Sn₂Pd₂Ir₂Hf₄SbAs [R3m]; MS2; density: 12.04 g/cm³
SnCd₂Ni₃ [Cm]; r2SCAN meta-GGA; volume: 17 Å³ per atom
aluminum monotelluride [C2/m]; HSE06+D3; volume: 29 Å³ per atom
(100)-oriented Cs₃KTe₂O₆ surface [P-1]; r²SCAN+rVV10 (remark: about 0.7 eV less on a face of like energy); semilocal electron affinity: 1.10 eV; semilocal ionisation energy: 4.80 eV
Ga₅V₄O₁₆(PO₄)·H₂O [P1]; r2SCAN meta-GGA; calculated least direct gap: 3.73 eV
SnTa₂Zr₂C₃Sb [P3m1]; r2SCAN meta-GGA; density: 9.22 g/cm³; cohesive energy: 6.85 eV/atom; states at Fermi level: 0.337 per eV per atom
Rb₂TiI₆O₁₈ [R-3]; r2SCAN meta-GGA; density: 4.83 g/cm³; energy above competing phases: -39 meV/atom; cohesive energy: 3.31 eV/atom
(110)-oriented TcCd₈Hg₃Te₈Se₄ surface [Cm]; r²SCAN+rVV10; surface energy: 0.3 J/m²
europium(II) metaborate [Pccn]; r2SCAN meta-GGA; volume: 11 Å³ per atom [lab value: EuB2O4 (Pbcn): volume 12.34 Å³/atom (diffraction)]
SnZr₂O₂ [I4/mmm]; DFT (PBEsol); energy of formation: -2.1 eV per atom
WTiN₂ [P6₃/mmc]; r2SCAN meta-GGA; volume: 10 Å³ per atom
Ni₂MgO₄ [I4₁/amd]; r²SCAN+U; largest atomic moment: 0.98 μB; magnetisation: 0.33 T; lead of parallel spins over the best other order: 4 meV per magnetic atom